Simulation summary

Q: What does DFT (r2SCAN) give for rhodium sesquioxide (space group R-3c)?
A: The volume is 11 A^3/atom.

Q: What does hybrid DFT (HSE06) give for KH₄F₅ (space group I4₁/a)?
A: The calculated energy gap is 10.0 eV.

Task: estimate the DFT (r2SCAN) result for strontium dioxide (space group I4/mmm).
Answer: calculated minimum vertical gap between the valence and conduction bands 3.48 eV

Task: estimate the DFT (r2SCAN) result for disodium trititanate (space group P2₁/m).
Answer: D_calc 3.46 g cm⁻³, energy above the convex hull of competing phases 8 meV per atom and cohesive energy 6.03 eV per atom
As measured, it has a density of 3.507 g/cm³.

Q: What does DFT (r2SCAN) give for sodium lutetium sulfide (space group R-3m)?
A: The ΔE_f is -2.1 eV per atom.

Task: estimate the DFT (PBEsol) result for BaLaCuO4 (space group I4mm).
Answer: D_calc 7.00 g cm⁻³ and DOS at the Fermi level 0.04 per eV per atom

Q: What does HSE06+D3 give for TlAlSe₂ (space group I4/mcm)?
A: The calculated energy gap is 0.8 eV.

Q: What does DFT (r2SCAN) give for Pt₃Au₂ (space group P-3m1)?
A: The D_calc is 20.14 g cm⁻³, the cohesive energy is 4.72 eV per atom and the DOS at the Fermi level is 0.969 per eV per atom.

Task: estimate the HSE06+D3 result for sulvanite-type copper tantalum telluride.
Answer: volume 25 A^3/atom

Q: What does DFT (r2SCAN) give for Hf₁₅NbNi₁₆Sn₁₆ (space group I-43m)?
A: The D_calc is 10.42 g cm⁻³, the energy above the convex hull of competing phases is 1 meV per atom, the cohesive energy is 5.42 eV per atom and the DOS at the Fermi level is 0.14 per eV per atom.

Q: What does DFT (r2SCAN) give for InAlO₃ (space group R3c)?
A: The ΔE_f is -2.5 eV per atom.

Q: What does DFT (r2SCAN) give for EuCuSeF (space group P4/nmm)?
A: The Wulff shape elongation is 1, the equilibrium crystal shape (ECS) flatness is 1.19, the weighted surface energy of the Wulff shape is 0.53 J/m2, the energy of formation of a 5 nm nanocrystal is -2.122 eV per atom and the ECS sphericity is 0.88.

Task: estimate the hybrid DFT (HSE06) result for tantalum(V) oxide (space group I4₁/amd).
Answer: calculated energy gap 3.8 eV
As measured, Ta2O5 (Amm2) has a band gap of 4.0 eV (powder, diffuse reflectance).

Q: What does DFT (r2SCAN) give for AcRh₂Ge₂ (space group I4/mmm)?
A: The ΔE_f is -0.9 eV per atom.

Task: estimate the DFT (r2SCAN) result for LaNiSi2 (space group Cmcm).
Answer: magnetization M 0.0 μB/atom

Q: What does DFT (r2SCAN) give for TiRhAs (112) (space group Pnma)?
A: The γ_surf is 1.6 J/m2.

Task: estimate the HSE06, with the vacuum from r2SCAN+rVV10 result for the (010) surface of Tl3SbO3 (space group P21/c).
Answer: IP_HSE06 5.10 eV and HSE06 electron affinity of the most stable surface 2.70 eV

Q: What does r2SCAN+rVV10 give for Ba₂Th₅Si₁₂ (space group P6/mmm)?
A: The magnetization M is 0.0 μB/atom.

Q: What does VASP (PBEsol) give for a crystal of ZnTe grown at anion share 0.3 and a temperature of 700 °C, with arsenic doping of 10^19.9 per cm³ (remark: in holes, at the solubility limit)?
A: The log10 of the doping limit per cubic centimeter is 20.08.

Q: What does DFT (r2SCAN) give for YTiO₃Br (space group C2/m)?
A: The D_calc is 4.66 g cm⁻³, the energy above the convex hull of competing phases is -6 meV per atom and the cohesive energy is 6.38 eV per atom.

Task: estimate the RPBE result for La₂Rh₂In (201) (space group P4/mbm).
Answer: C adsorption energy (RPBE) 2.45 eV

Q: What does VASP (PBEsol with hybrid band edges) give for Ge, doped with 10^19.7 cm⁻³ Al, grown at 800 °C (remark: an upper limit)?
A: The decimal logarithm of the compensation charge density in cm⁻³ is 12.

Q: What does DFT (PBEsol) give for In₄AsSb₃ on −1%-strained AlGaSb₂ (anion first)?
A: The absolute strain in the barrier layer is 5.26 %.

Q: What does DFT (r2SCAN) give for MgCoSi (space group P4/nmm)?
A: The D_calc is 4.26 g cm⁻³, the energy above the convex hull of competing phases is 1 meV per atom, the cohesive energy is 4.02 eV per atom and the DOS at the Fermi level is 0.39 per eV per atom.